DFT results

When BaBi$_2$SnS$_6$ (R3, no. 146) is calculated with r2SCAN and r2SCAN+rVV10, the n$_o$ is 3.073 and the refractive index for light polarized along the c axis is 3.064.
When Rb3SmP2S8 (#4) is calculated with r²SCAN, the refractive index for light polarized at θ = 43° from z and φ = 180° from x is 1.911, the refractive index for light polarized along the b axis is 2.035 and the refractive index for light polarized at θ = 47° from z and φ = 0° from x is 2.047.
When Ca$_4$Sb$_2$S (I$\bar{4}$2d, no. 122) is calculated with r2SCAN and r2SCAN+rVV10, the n$_o$ is 2.821 and the refractive index for light polarized along the c axis is 2.886.
We ran r2SCAN and r2SCAN+rVV10 on MgCdTeSe (Cc) and found that its refractive index for light polarized at θ = 70° from z and φ = 180° from x is 2.373, its refractive index for light polarized along the b axis is 2.376 and its refractive index for light polarized at θ = 20° from z and φ = 0° from x is 2.382.
We ran r²SCAN on Bi2SiO5 (Cmc21) and found that its n (E ∥ a) is 2.043, its refractive index for light polarized along the b axis is 2.171 and its refractive index for light polarized along the c axis is 2.184.
We ran r²SCAN on InNb$_3$O$_9$ (P2$_1$, no. 4) and found that its refractive index for light polarized along the b axis is 2.294, its refractive index for light polarized at θ = 64° from z and φ = 0° from x is 2.337 and its refractive index for light polarized at θ = 26° from z and φ = 180° from x is 2.346.
We ran r2SCAN and r2SCAN+rVV10 on cristobalite-like GeSe$_2$ (I$\bar{4}$2d, no. 122) and found that its n$_o$ is 2.605 and its refractive index for light polarized along the c axis is 2.686. Experimentally, GeSe2 (phase not stated) has a refractive index of 3.32 (at 589 nm, greatest principal value) and a refractive index of 2.65 (at 589 nm, least principal value).
We ran r²SCAN on SrGa$_2$As$_2$O$_7$ (R32, no. 155) and found that its n$_o$ is 1.787 and its refractive index for light polarized along the c axis is 1.682.
We ran r²SCAN on Na$_2$C$_2$O$_4$N$_8$·3H$_2$O (C2, no. 5) and found that its refractive index for light polarized at θ = 21° from z and φ = 0° from x is 1.389, its refractive index for light polarized along the b axis is 1.583 and its refractive index for light polarized at θ = 69° from z and φ = 180° from x is 2.036.
We ran r²SCAN on rhombohedral MoS$_2$ and found that its n$_o$ is 3.850 and its refractive index for light polarized along the c axis is 2.432. Experimentally, it has a refractive index of 4.6 (3-layer polytype, at 760 nm, in the basal plane, s-SNOM imaging of waveguide modes).
When Ba$_2$GeS$_5$ (Cm, no. 8) is calculated with r2SCAN and r2SCAN+rVV10, the refractive index for light polarized at θ = 68° from z and φ = 0° from x is 2.193, the refractive index for light polarized at θ = 22° from z and φ = 180° from x is 2.238 and the refractive index for light polarized along the b axis is 2.254.
We ran r²SCAN on ordered Sr$_{0.25}$Ca$_{0.75}$CO$_3$ (R32, no. 155) and found that its n$_o$ is 1.659 and its refractive index for light polarized along the c axis is 1.494.
When ordered ZnSe$_{0.8}$S$_{0.2}$ (P3m1, no. 156) is calculated with r²SCAN, the n$_o$ is 2.466 and the refractive index for light polarized along the c axis is 2.487.
When MgTiMoO$_6$ (P4$_2$nm, no. 102) is calculated with r²SCAN, the n$_o$ is 2.543 and the refractive index for light polarized along the c axis is 2.617.
When IrAsS (Pca2$_1$, no. 29) is calculated with r²SCAN, the n (E ∥ a) is 3.698, the refractive index for light polarized along the b axis is 3.686 and the refractive index for light polarized along the c axis is 3.711.
We ran r²SCAN on Tl$_3$PO$_4$ (P6$_3$, no. 173) and found that its n$_o$ is 2.046 and its refractive index for light polarized along the c axis is 2.101.
We ran r²SCAN on SeO$_2$ (Cc, no. 9) and found that its refractive index for light polarized at θ = 41° from z and φ = 180° from x is 1.747, its refractive index for light polarized along the b axis is 1.914 and its refractive index for light polarized at θ = 49° from z and φ = 0° from x is 1.951. In the lab, SeO2 (P42/mbc) shows a refractive index of 1.76 (at 589 nm, in the basal plane).
When GaAl4P5 (Imm2) is calculated with r²SCAN, the n (E ∥ a) is 2.780, the refractive index for light polarized along the b axis is 2.775 and the refractive index for light polarized along the c axis is 2.776.
We ran r²SCAN on Cd4Te2SeS (I-42m) and found that its n$_o$ is 2.627 and its refractive index for light polarized along the c axis is 2.622.
When YNbPt$_2$Sn$_2$ (Pmn2$_1$, no. 31) is calculated with r²SCAN, the n (E ∥ a) is 4.258, the refractive index for light polarized along the b axis is 4.204 and the refractive index for light polarized along the c axis is 4.261.
When CuGa$_5$S$_8$ (C2, no. 5) is calculated with r²SCAN, the refractive index for light polarized at θ = 7° from z and φ = 180° from x is 2.471, the refractive index for light polarized along the b axis is 2.485 and the refractive index for light polarized at θ = 83° from z and φ = 0° from x is 2.486.
We ran r2SCAN and r2SCAN+rVV10 on W$_2$MoTe$_6$ (P3m1, no. 156) and found that its n$_o$ is 4.165 and its refractive index for light polarized along the c axis is 2.606.
We ran r²SCAN on Al$_7$BN$_8$ (Cm, no. 8) and found that its refractive index for light polarized at θ = 1° from z and φ = 0° from x is 2.069, its refractive index for light polarized along the b axis is 2.075 and its n (E ∥ a) is 2.106.
When Sr$_2$MgBiSb (Cmc2$_1$, no. 36) is calculated with r²SCAN, the n (E ∥ a) is 3.029, the refractive index for light polarized along the b axis is 2.966 and the refractive index for light polarized along the c axis is 3.000.